First-principles data

In experiments on InP (P63mc), a = 4.142, c = 6.801 Å (nanostructure, X-ray diffraction). wurtzite InP was studied in GGA-PBEsol, where its unit-cell parameter a equals 4.146 angstrom and its c-axis length equals 6.803 angstrom. Within PET-OMAD-S (machine-learned potential), NaPd$_{2}$Sc in P4/mmm, tetragonal is found to have a softest optical mode frequency at q = 0 (negative if unstable) of 91.00 cm⁻¹. Within GGA-PBEsol, the (101) surface of MoSi2-type FeAl2 in I4/mmm (14.0 Å film) (remark: doubtful) is found to have a surface energy σ of 2.58 J/m^2. MgZn2HgSe4 in Pmm2 was studied in GGA-PBE, where its VRH shear modulus G equals 19.84 GPa, its polycrystalline Young's modulus (Hill) equals 52.53 GPa, its highest Γ-point phonon frequency of the simulation cell equals 292.7 cm⁻¹, its VRH Poisson's ratio equals 0.324, its longitudinal wave speed c$_{L}$ in a polycrystal equals 3.775 km/s and its transverse wave speed c$_{T}$ in a polycrystalline solid equals 1.926 km/s. An isolated sheet of Se$_{6}$VZr$_{2}$ was studied in GGA-PBE, where its density of states within about 0.4 eV of the Fermi energy equals 0.447 states/eV per atom, its spin polarization near the Fermi level equals 72.34 % and its largest single-site spin moment (m$_{max}$) equals 1.172 Bohr magnetons. As substituting for Te in wurtzite MgTe in P63mc (1 in 18) was studied in r²SCAN, where its unit-cell parameter a equals 4.543 angstrom, its c-axis length equals 7.468 angstrom, its avg. dopant–NN distance (4 neighbors) equals 2.622 angstrom and its relative change in mean atomic volume equals -1.068 %. Within LDA, 2H-SSeW is found to have an enthalpy of formation of -0.82 eV atom⁻¹. The (10-10) surface of wurtzite AlN in P63mc (5.4 Å film) was studied in PBE+D3(BJ) (remark: doubtful: it includes the strain energy of another functional's geometry), where its surface energy σ equals 2.58 J/m^2. a FeNi(10$\bar{1}$0) slab in R$\bar{3}$m, rhombohedral (5.7 Å film) was studied in GGA-PBE (remark: doubtful: it includes the strain energy of another functional's geometry), where its surface energy σ equals 2.22 J/m^2. In the lab, GaAs (F-43m) shows an ionisation energy of 5.47 eV (vacuum-cleaved surface). The (10-10) surface of wurtzite GaAs in P63mc (3.5 Å film) was studied in GGA-PBEsol, where its ionisation energy equals 5.32 eV. Al$_{2}$Ga$_{5}$InSe$_{8}$ in P3m1, trigonal was studied in SevenNet-l3i5+D3(BJ) (machine-learned potential), where its K$_{0}$ equals 31 GPa. The (100) surface of CdZn2S3 in I-4m2 (5.9 Å film) was studied in RPBE, where its theoretical minimum direct band gap equals 2.101 eV. When As2CdGe (I-42d) is measured, the shear modulus is 28 GPa, the Young's modulus is 74 GPa, the C11 is 94.5 GPa (tetragonal, single crystal, 298 K), the C12 is 59.6 GPa (tetragonal, single crystal, 298 K), the C13 is 59.7 GPa (chalcopyrite, single crystal, 290 K, ultrasonic wave velocity) and the C33 is 86.6 GPa (single crystal). chalcopyrite As$_{2}$CdGe was studied in LDA, where its VRH shear modulus G equals 31.43 GPa, its polycrystalline Young's modulus (Hill) equals 81.17 GPa, its elastic stiffness c11 equals 96.13 GPa, its elastic stiffness c12 equals 50.79 GPa, its elastic stiffness c13 equals 51.16 GPa and its elastic stiffness c33 equals 86.24 GPa. The (010) surface of SrSnS2 in P21/c (5.8 Å film) was studied in PET-OMat-S (machine-learned potential), where its surface energy σ equals 0.20 J/m^2. Measurements on Ga2O3 (C2/m) find an electron affinity of 4 eV (approximate). Within HSE06@PBE, a corundum-type Ga$_{2}$O$_{3}$(0001) slab (9.0 Å film) is found to have a conduction band minimum below the vacuum level of 3.61 eV. P on the N site (site 2 of 4) in Mo$_{7}$N$_{8}$Ti in P3m1, trigonal (1 in 16) was studied in r²SCAN, where its substitution energy equals 2.01 eV. Al$_{2}$B$_{5}$GaN$_{8}$ in Pm, monoclinic was studied in GGA-PBEsol, where its average distance from Al to its 4 nearest neighbors equals 1.806 angstrom. The (001) surface of HfTe2 in Fd-3m (8.4 Å film) was studied in r²SCAN, where its ionisation energy equals 5.22 eV. Within LDA, a Si$_{4}$TiZr(010) slab in Pmmn, orthorhombic (5.4 Å film) is found to have a work function φ of 4.60 eV. Within GGA-PBEsol, CsK$_{2}$Nb$_{4}$O$_{12}$Rb in I4/mmm, tetragonal (remark: doubtful) is found to have a directionally averaged hole effective mass (harmonic mean) of 1.445 m0. Within GGA-PBEsol, the (010) surface of BaNCSCl in P21/m (6.9 Å film) is found to have a surface energy σ of 0.32 J/m^2. Within GGA-PBEsol, AgLi$_{3}$ in Fm$\bar{3}$m, cubic is found to have a density of states within about 0.4 eV of the Fermi energy of 0.374 states/eV per atom, a VRH shear modulus G of 8.23 GPa, a polycrystalline Young's modulus (Hill) of 22.52 GPa, a highest Γ-point phonon frequency of the simulation cell of 362.7 cm⁻¹ and a VRH Poisson's ratio of 0.368. a MnP-type GePd(010) slab in Pnma, orthorhombic (5.3 Å film) was studied in PET-MAD-S 1.6 (machine-learned potential), where its surface energy σ equals 1.16 J/m^2. an Al$_{4}$Ni$_{3}$(001) slab in C2/m, monoclinic (13.6 Å film) was studied in AM05, where its density of states within about 0.2 eV of the Fermi energy equals 0.501 states/eV per atom.